Simulation summary

Q: What does rigid-ion Morse (force field) give for rhombohedral CaMnSi₂O₆ (R3̄, rhombohedral) (remark: without LO-TO splitting)?
A: The highest optical phonon frequency at Γ is 919 1/cm.

Q: What does r2SCAN+D3(BJ) give for tetragonal Sr₃Sc₂Cu₂O₅Se₂ (I4/mmm, tetragonal) (remark: without LO-TO splitting)?
A: The highest optical phonon frequency at Γ is 758 1/cm.

Task: estimate the PBEsol result for tetragonal Li₂InGaO₄ (I4̄, tetragonal) (3 GPa) (remark: without LO-TO splitting).
Answer: highest optical phonon frequency at Γ 652 1/cm

Q: What does vdW-DF2 give for trigonal TlMgYCl₆ (P312, trigonal) (remark: without LO-TO splitting)?
A: The highest optical phonon frequency at Γ is 267 1/cm.

Task: estimate the PBEsol result for orthorhombic W₃VCN (Imm2, orthorhombic) (remark: without LO-TO splitting).
Answer: highest optical phonon frequency at Γ 758 1/cm

Q: What does PBEsol give for Cd2MgS2Te (I-4m2) (remark: without LO-TO splitting)?
A: The highest optical phonon frequency at Γ is 334 1/cm.

Task: estimate the r2SCAN result for SrCuSeF (P4/nmm) (+2% uniaxial strain along [110], other dimensions held) (remark: without LO-TO splitting).
Answer: highest optical phonon frequency at Γ 301 1/cm

Q: What does PET-OMat-S (machine-learned potential) give for tetragonal SrAlAgSn₂ (I4̄m2, tetragonal) (remark: without LO-TO splitting)?
A: The highest optical phonon frequency at Γ is 215 1/cm.

Task: estimate the optB88-vdW result for tetragonal HfTi₂InC (P4/mmm, tetragonal) (remark: without LO-TO splitting).
Answer: highest optical phonon frequency at Γ 601 1/cm

Q: What does LDA give for rock-salt baria (+2.4% biaxial strain in (001), no Poisson relaxation) (remark: without LO-TO splitting)?
A: The highest optical phonon frequency at Γ is 127 1/cm.
As measured, unstrained BaO (Fm-3m) has a highest zone-centre phonon of 146 cm⁻¹ (infrared TO mode).

Task: estimate the r2SCAN result for orthorhombic Cd₆S₅Se (Pmm2, orthorhombic) (remark: without LO-TO splitting).
Answer: highest optical phonon frequency at Γ 292 1/cm

Task: estimate the r2SCAN result for Zn2SnO4 (I-42m) (remark: without LO-TO splitting).
Answer: highest optical phonon frequency at Γ 677 1/cm
When Zn2SnO4 (inverse spinel, Fd-3m) is measured, the highest zone-centre phonon is 667 cm⁻¹ (ceramic, 300 K, Raman spectroscopy).

Task: estimate the SG4 result for cubic Ta₃NbCo₄Ge₄ (P4̄3m, cubic) (+1% [110] uniaxial strain) (remark: without LO-TO splitting).
Answer: highest optical phonon frequency at Γ 318 1/cm

Task: estimate the PBEsol result for Ca10CuAg (I4/mmm) (+2.4% biaxial strain in the (110) plane, other dimensions held) (remark: without LO-TO splitting).
Answer: highest optical phonon frequency at Γ 177 1/cm

Q: What does PET-MAD-S 1.6 (machine-learned potential) give for NiAs-type titanium(II) selenide (-2% equibiaxial strain in (112̄0)) (remark: without LO-TO splitting)?
A: The highest optical phonon frequency at Γ is 279 1/cm.

Q: What does SevenNet-0+D3(BJ) (machine-learned potential) give for triclinic gallium chloride (GaCl₃) (P1̄, triclinic) (remark: without LO-TO splitting)?
A: The highest optical phonon frequency at Γ is 430 1/cm.

Task: estimate the PET-MAD-S 1.6 (machine-learned potential) result for cubic Zr₆CuIn (Pm3̄, cubic) (remark: without LO-TO splitting).
Answer: highest optical phonon frequency at Γ 207 1/cm

Q: What does r2SCAN give for tetragonal MgCoNi₂C (P4/mmm, tetragonal) (remark: without LO-TO splitting)?
A: The highest optical phonon frequency at Γ is 649 1/cm.

Task: estimate the PBEsol result for rhombohedral Zn₅S₂Se₂Te (R3m, rhombohedral) (remark: without LO-TO splitting).
Answer: highest optical phonon frequency at Γ 327 1/cm

Q: What does r2SCAN give for stannite Cu₂ZnSiTe₄ (-2.4% equibiaxial strain in (100)) (remark: without LO-TO splitting)?
A: The highest optical phonon frequency at Γ is 353 1/cm.

Task: estimate the MACE-MPA-0 (machine-learned potential) result for orthorhombic Cr₂Fe (Cmcm, orthorhombic) (remark: without LO-TO splitting).
Answer: highest optical phonon frequency at Γ 243 1/cm

Task: estimate the GFN1-xTB (tight binding) result for trigonal SnSi₂Ge₃ (P3m1, trigonal) (remark: without LO-TO splitting).
Answer: highest optical phonon frequency at Γ 423 1/cm

Q: What does PET-MAD-S 1.6 (machine-learned potential) give for tetragonal TiNbZn₂ (P4/mmm, tetragonal) (+2% [100] uniaxial strain) (remark: without LO-TO splitting)?
A: The highest optical phonon frequency at Γ is 289 1/cm.

Q: What does PET-OMAD-S (machine-learned potential) give for rhombohedral In₂Al₂P₃As (R3m, rhombohedral) (+3% biaxial strain in (0001), no Poisson relaxation) (remark: without LO-TO splitting)?
A: The highest optical phonon frequency at Γ is 411 1/cm.